Simulation summary

- BaAlGe (P-6m2, hexagonal), H_i^0, 24-atom host supercell: PBEsol density of states within about 0.4 eV of the Fermi level 0.440 states/eV per atom
- SnBiSbTe4 (R3m, rhombohedral), 2D sheet, thickness of 2 layers: r2SCAN (remark: doubtful) electron affinity 4.3 eV
- ordered Ga0.75Al0.25N (P3m1, trigonal): PBEsol volume 11 Å³/atom
- Ta2O5 (C2/m, monoclinic), N_O (site 2 of 3), substitution level 1/20: SCAN net spin moment of the cell 1 μB, largest spin moment on one atom 0.571 μB
- HfTi2Si3C6 (P31m, trigonal), V_Si^0, vs. pure elements, 36 atoms/cell: PBE formation energy 6.7 eV
- InS (P-6m2, hexagonal), 2D sheet, thickness of 3 layers: PBE+D3(BJ) mean distance to the nearest neighbour 2.529 Å, height between the outermost atoms 21.24 Å, mean spacing of the layers 8.035 Å
- Ti3Cr2N5 (R-3m), C substituting for N (next to 6 Ti), 20% C: PBE (remark: not the ground state) density of states within about 0.4 eV of the Fermi level 0.434 states/eV per atom, spin polarisation near the Fermi level 22.06 %, net spin moment of the cell 4.992 μB, largest spin moment on one atom 2.181 μB
- LiCuS2 (Pnnm, orthorhombic), (1 0 0) surface plane, d_slab = 5.8 Å: PBEsol ionization energy 6.3 eV
- Nb4VC2N3 (P-6m2), Mn substituting for V, 1 in 4: PBE lattice constant a 2.957 Å, lattice constant c 14.10 Å, mean distance from the doped site to its 6 nearest neighbours 2.123 Å, change in volume per atom -0.617 %
- Fe2CoPd (Cmcm, orthorhombic): PBEsol density of states within about 0.2 eV of the Fermi level 0.736 states/eV per atom, spin polarisation near the Fermi level -56.74 %, largest spin moment on one atom 2.686 μB
- HfZrCN (R3m, rhombohedral), (11-20) surface plane, d_slab = 6.5 Å: PBE (remark: doubtful) density of states within about 0.2 eV of the Fermi level 0.495 states/eV per atom
- Zr2Nb3CN4 (Immm, orthorhombic): PBE volume 11 Å³/atom
- MgAl2 (Cmcm), (100) surface, 6.2 Å film: PET-MAD-S 1.6 (machine-learned potential) surface energy 1.0 J/m2
- anti-CdCl2-type Cs2O (R-3m, rhombohedral), (11-20) surface plane, d_slab = 10.3 Å: PBEsol surface energy 0.2 J/m2
- Mg5Al3 (Amm2): LDA density of states within about 0.4 eV of the Fermi level 0.418 states/eV per atom
- Cu2AlGaO4 (P-3m1, trigonal), (11-20) surface plane, d_slab = 5.9 Å: r2SCAN+D3(BJ)-ATM surface energy 1.4 J/m2
- ordered InSe0.5S0.5 (P63mc, hexagonal), 2D sheet, 1 monolayer: rVV10 (remark: doubtful) electron affinity 5.0 eV
- Ti3Co3Si2Ge (P-6, hexagonal): WC net magnetic moment 0.0 μB/atom
- Hf2TiSe6 (C2/m, monoclinic), In_Hf, 16.7% In-doped: LDA density of states within about 0.4 eV of the Fermi level 0.256 states/eV per atom
- ZrSi2 (Fddd, orthorhombic), (0 0 1) surface plane, d_slab = 4.5 Å: RPBE computed band gap 0.0 eV; vs measured: bulk ZrSi2 (Cmcm): band gap = 0 eV (metallic, no gap)
- alpha-GeSe (Pnma, orthorhombic), 2D sheet, thickness of 2 layers: r2SCAN computed band gap 1.2 eV; vs measured: GeSe (Pnma): band gap = 1.26 eV (nanostructure, 4 layers, diffuse reflectance)
- ordered W0.5Mo0.5O3 (P4mm, tetragonal), N_O (next to 1 W), 16.7% N-doped: revPBE net spin moment of the cell 1 μB, largest spin moment on one atom 0.548 μB
- Cd2HgS2Se (P3m1, trigonal), As_S (next to 3 Cd and 1 Hg), substitution level 1/12: LDA computed gap between filled and empty levels 0.000 eV
- HfZrSe2Te2 (C2/m, monoclinic), 2D sheet, 1 monolayer: rev-vdW-DF2 cleavage energy 0.3 J/m2